First-principles data

PET-OMAD-S (machine-learned potential) gives Ga3InPSb3 in R3m, No. 160 a volume of 27.6 A^3/atom.
GFN1-xTB (tight binding) gives Ti3ZrN4 in Cmmm, No. 65 (-1.6% biaxial strain parallel to (001)) a volume of 9.2 A^3/atom.
PBEsol gives TaSiGe2 in R3m, No. 160 a density of states within about 0.2 eV of the Fermi energy of 0.655 states/eV per atom and an average Fermi velocity of 2.889 10⁵ m/s.
r2SCAN gives Ti2NbSi2Ge in P2/m, No. 10 (+3% biaxial strain parallel to (001)) a maximum first-shell Si–neighbour separation r_max of 3.146 Å and a perpendicular strain ε_⊥ along the (001) normal of -2.654 %.
rev-vdW-DF2 gives VMoSe4 in P-6m2, No. 187 (constrained to the MoVS4 lattice) a density of states within about 0.2 eV of the Fermi energy of 0.458 states/eV per atom, a spin polarisation near the Fermi level of -9.94 % and a largest local magnetic moment (spin contribution) of 0.413 μ_B.
PBEsol predicts that marcasite-type osmium diphosphide (-2% uniaxial deformation along [100]) has a lowest zone-centre optic mode frequency (negative when imaginary) of 157.7 cm⁻¹.
rev-vdW-DF2 predicts that HfSiCSn in Pmm2 has a density of states within about 0.2 eV of the Fermi energy of 0.711 states/eV per atom and an average Fermi velocity of 3.411 10⁵ m/s.
PBEsol predicts that NbLiS3 in P4mm, No. 99 has an E_form of -0.85 eV per atom.
LDA predicts that AlIn2P3 in P3m1, No. 156 has a Voigt–Reuss–Hill shear modulus of 37.89 GPa, a Hill-averaged Young's modulus of 97.49 GPa, a stiffness matrix element C11 of 133.6 GPa, a stiffness matrix element C12 of 50.73 GPa and a stiffness matrix element C13 of 42.83 GPa.
HSE06@PBE gives Al3Ga2InN6 in Cm, No. 8 (biaxially strained by +2.4% in the (010) plane, cell otherwise fixed) a computed band gap of 2.73 eV.
GFN1-xTB (tight binding) gives SiGe7 in P3m1 a bulk modulus K of 70 GPa.
PBE predicts that an ultrathin sheet of Ga2In2Se3Te (remark: doubtful) has an ionization energy of 5.21 eV.
PBE gives rocksalt lanthanum monoarsenide in Fm-3m, No. 225 (biaxially strained by +4.5% in the (001) plane, cell otherwise fixed) a strain energy of 54.11 meV/atom and a direction-averaged in-plane stress σ_ip (positive for tension) of 5.805 GPa.
PBE+U gives MnTl2O3 in Pnma, No. 62 a largest local magnetic moment (spin contribution) of 3.310 μ_B.
PET-OMat-S (machine-learned potential) predicts that Zr2SeTe3 in P3m1, No. 156 (remark: doubtful: it includes the strain energy of another functional's geometry) has an E_form of -0.89 eV per atom.
r²SCAN+D4 predicts that elemental sulfur (S) in P3121, No. 152 (+1.6% biaxial strain parallel to (11-20)) has a computed band gap of 2.01 eV. Experiment gives unstrained S (Fddd) a band gap of 2.5 eV.
SevenNet-0 (machine-learned potential) predicts that Al2BiTiO6 in R3, No. 146 has a volume of 10.7 A^3/atom.
PBEsol gives Mg5Zn3SSe7 in R3m a computed direct band gap of 1.580 eV.
PW91 predicts that aluminium nitride (AlN) (+0.5% biaxial strain parallel to (10-10)) has a directional harmonic mean hole mass ⟨1/m_h*⟩⁻¹ of 0.657 m_0, a strain energy of 0.559 meV/atom and a direction-averaged in-plane stress σ_ip (positive for tension) of 1.971 GPa.
WC gives Hf2SrCaO6 in P4/mmm, No. 123 a computed band gap of 3.62 eV.
r2SCAN gives Mn3Nb3Li4Te2O16 in Cm, No. 8 (-2.4% uniaxial deformation along [010]) (remark: not the ground state) a maximum first-shell Mn–neighbour separation r_max of 2.252 Å and a ⟨ε_⊥⟩ of 0.678 %.
PBEsol predicts that Al3InMg2O8 in Cm, No. 8 has a m_e* of 0.33 m_0.
rSCAN gives InGaAlAs3 in P3m1 a computed direct band gap of 0.587 eV.
PBEsol gives Na6SiO in P-6m2, No. 187 a density of states within about 0.2 eV of the Fermi energy of 0.312 states/eV per atom.
PBE predicts that lithium hexafluoroarsenate(V) (LiAsF6) in R-3, No. 148 has a cell parameter a of 5.167 Å, a lattice parameter c of 13.29 Å, a crystal density of 3.176 g/cm³, an average distance from each atom to its closest neighbor of 1.810 Å, a distance from fluorine to the closest atom in its first coordination shell of 1.772 Å and a maximum first-shell F–neighbour separation r_max of 1.772 Å. In the lab, it shows a = 5.016, c = 13.028 Å (powder XRD).
LAK predicts that tetragonal tungsten silicide has a density of states within about 0.2 eV of the Fermi energy of 0.063 states/eV per atom.
GW (G0W0 from PBE) predicts that wurtzite lithium iodide (+2.4% biaxial strain parallel to (0001)) has a computed band gap of 6.27 eV. When LiI (P63mc) is measured, the optical gap is 6.12 eV (film, exciton spectrum).
PBEsol predicts that tricalcium diphosphide (Ca3P2) in P-3m1, No. 164 (+1% uniaxial deformation along [11-20]) has a m_e* of 0.53 m_0.
r²SCAN+rVV10 gives ilmenite-type manganese metagermanate (+2.4% biaxial strain parallel to (0001)) a magnetic moment per atom of 0.00 Bohr magnetons per atom.
PBE+D3(BJ) gives indium(II) sulfide (InS) in P-6m2, No. 187 a total-energy difference E − E_P63/mmc of -0.89 meV/atom.
PBEsol gives AlInN2 in Cm (-0.75% biaxial strain in the (001) plane) (remark: doubtful) an orientationally averaged electronic relative permittivity ε_r,∞ of 6.159 and an orientationally averaged refractive index in the long-wavelength limit of 2.482.
PBE predicts that Sn3NiNd2 in P6/mmm, No. 191 has a cell parameter a of 9.143 Å and a lattice parameter c of 4.295 Å.